First-principles data

At the HSE12s level, Pd3CuZn2 intermetallic [P4/mmm] shows a lowest zone-center optical phonon frequency (negative if imaginary) of 95.70 1/cm. According to MACE-MPA-0 (machine-learned potential), ZrCo3B [Pm-3m] has a heat of formation of -0.39 eV per atom. According to PBEsol, Fe5NiGa2 [I4/mmm] (-3% biaxial strain in the (100) plane, other dimensions held) has a density of electronic states g(E) within roughly 0.2 eV on either side of the Fermi level of 0.841 states/eV per atom, a spin polarisation in the vicinity of the Fermi level of -12.86 %, a largest on-site spin moment of 2.219 Bohr magnetons, a strain energy per atom of 32.32 meV per atom and a mean in-plane stress σ∥ (positive = tensile) of -15.71 GPa. According to DD-PBE0, AlB3N4 [Pm] (-1.5% uniaxial strain along [001]) has a calculated direct band gap of 5.203 eV. According to sX-LDA, Au2CdSiTe4 [I-42m] has an atomic volume of 30.0 Å^3/atom. According to PBEsol, the cadmium scandium oxide CdSc3O [Pm-3m] has a heat of formation of -1.50 eV per atom. According to optB88-vdW, Sr3Ca3Pt3Ag2Au [C2] has a density of electronic states g(E) within roughly 0.4 eV on either side of the Fermi level of 0.413 states/eV per atom. At the HSE06 level, SrAgZn2Ga intermetallic [Imm2] (remark: doubtful: it includes the strain energy of another functional's geometry) shows a heat of formation of -0.25 eV per atom. According to MS0, ordered Mg0.5Cd0.5Se0.5Te0.5 [R3m] has a harmonic mean of the directional hole effective masses of 0.291 m₀. According to r2SCAN, the calcium iron cobalt silicide Ca2FeCo3Si4 [C222] has a density of electronic states g(E) within roughly 0.4 eV on either side of the Fermi level of 0.504 states/eV per atom, a maximum phonon frequency at Γ (simulation cell) of 419.1 1/cm and an energy of mixing ΔE_mix (reference states: CaFe2Si2 and CaCo2Si2, both in space group I4/mmm) of 16.13 meV per atom. According to HSE06+D3(BJ), Zr3S5Te [P3m1] has a heat of formation of -1.72 eV per atom. At the r2SCAN level, Ag2CO3 [P21/m] (at 4 GPa) shows a maximum first-shell bond length around oxygen of 1.301 Å and a relative volume change of -6.367 %. According to PBEsol, the cesium potassium gold phosphide CsKAuP [Ama2] has an atomic volume of 30.8 Å^3/atom. At the PBEsol level, ordered In0.5Al0.5S0.5Te0.5 [Pm] (+1% biaxial strain in the (001) plane, other dimensions held) shows a low-frequency dielectric constant of 20.1. According to r2SCAN, the hafnium molybdenum nitride Hf2MoN [Immm] has a density of electronic states g(E) within roughly 0.2 eV on either side of the Fermi level of 0.621 states/eV per atom, an average vF of 3.050 10⁵ m/s, a directionally averaged bare plasma frequency of 3.498 eV and a ρ0λ averaged over transport directions of 14.89 10⁻¹⁶ Ω m². At the PBEsol level, Ca3BSbO3 [P6_3/mmc] shows a lowest zone-center optical phonon frequency (negative if imaginary) of 61.02 1/cm, a one-third of the trace of the high-frequency dielectric tensor of 5.579, a mean phonon thermal conductivity κph at a temperature of 300 K of 2.287 W/m·K, a phonon thermal conductivity perpendicular to the c-axis at 300 K of 2.010 W/m·K, an isotopically pure lattice thermal conductivity κ_pure at 300 K, averaged over x, y and z of 2.320 W/m·K and a n∞ (orientational average) of 2.362. At the PET-MAD-S 1.6 (machine-learned potential) level, Y2AuCu [P4/mmm] (remark: without LO-TO splitting) shows a highest phonon wavenumber at q = 0 (without LO–TO splitting) of 165 1/cm. According to HISS, Mo3W5 [Cmmm] (on the lattice of Ta3W5) has a calculated E_gap of 0.00 eV. According to rVV10, the mercury bromide HgBr2 [P3m1] has an atomic volume of 30.2 Å^3/atom. Experimentally, HgBr2 (Cmc21) has a volume of 32.73 Å³/atom (diffraction). According to PBEsol, Sr2Au3Ga intermetallic [Pmm2] has a lowest zone-center optical phonon frequency (negative if imaginary) of 50.78 1/cm. At the SCAN level, NiAg7 intermetallic [Fm-3m] shows a density of electronic states g(E) within roughly 0.2 eV on either side of the Fermi level of 0.283 states/eV per atom. At the PBEsol level, LiYSeTe [R3m] shows an atomic volume of 24.7 Å^3/atom. According to r²SCAN+rVV10, A15 Mo3Si [Pm-3n] has a heat of formation of -0.34 eV per atom. As measured, it has a formation enthalpy of -116.5 kJ/mol, or -0.3019 eV/atom (cubic). According to r2SCAN, ordered AgBS0.5Se1.5 [C2] has an atomic volume of 18.3 Å^3/atom. At the PBEsol level, Sr4AsI5 [C2/m] shows an atomic volume of 40.5 Å^3/atom. At the r²SCAN+SOC level, Y6BiO12 [R-3] (-2.4% uniaxial strain along [0001], other dimensions held) shows a density of electronic states g(E) within roughly 0.4 eV on either side of the Fermi level of 0.552 states/eV per atom, a strain energy per atom of 6.777 meV per atom and a uniaxial normal stress (compression negative) of -6.662 GPa. At the LDA level, the rhodium palladium antimonide Rh2PdSb [I4/mmm] shows a density of electronic states g(E) within roughly 0.2 eV on either side of the Fermi level of 0.965 states/eV per atom and an average vF of 3.224 10⁵ m/s. According to PET-OMat-S+D3(BJ) (machine-learned potential), Li3Nb2VCo3Al3 [Imm2] has an atomic volume of 12.3 Å^3/atom. According to PBEsol, CaIn2S3O [Cm] (on the lattice of CaBi2S3O) (remark: without LO-TO splitting) has a highest phonon wavenumber at q = 0 (without LO–TO splitting) of 386 1/cm. At the PET-OMat-S (machine-learned potential) level, Cs2PbZn2Se3S [Cm] shows a heat of formation of -0.88 eV per atom. At the vdW-DF-cx level, CaSeO4 [I4_1/amd] shows a CBM effective mass of 0.55 m₀. At the r2SCAN level, 1T-PdSe2 [P-3m1] (remark: without LO-TO splitting) shows a highest phonon wavenumber at q = 0 (without LO–TO splitting) of 231 1/cm. As measured, PdSe2 (orthorhombic puckered pentagonal layered, Pbca) has a highest zone-centre phonon of 271.5 cm⁻¹ (300 K, Raman).